Formula, Space group, Theory, Volume [A^3/atom], experiment
zinc-blende ZnS, F-43m, r2SCAN, 19.5, volume 20.51 Å³/atom (diffraction)
BaNiS2, P4/nmm, PBE, 21.8, volume 21.82 Å³/atom (diffraction)
Ti4Al2CN, "P-3m1, #164", PBE, 13.6, -
hexagonal close-packed sodium, -, r2SCAN, 37.8, "volume 37.81 Å³/atom (5 K, diffraction)"
CuAu-I-type Ga2SbAs, -, PET-OMat-S (machine-learned potential), 26.9, -
PdNi3, Pmmn, PBEsol, 11.5, -
Zr5AlSn3, P63/mcm, PBEsol, 20.8, volume 21.16 Å³/atom (diffraction)
ScHf3ZrAlN2, "P3m1, #156", SevenNet-l3i5 (machine-learned potential), 16.7, -
Be2TeSe, "P-4m2, #115", GFN1-xTB (tight binding), 19.3, -
InAlPAs, "R3m, #160", PBE, 24.9, -
Zr4Se3S5, "P1, #1", r2SCAN, 21.9, -
Si3Ge2Sn, "P3m1, #156", PBE, 23.9, -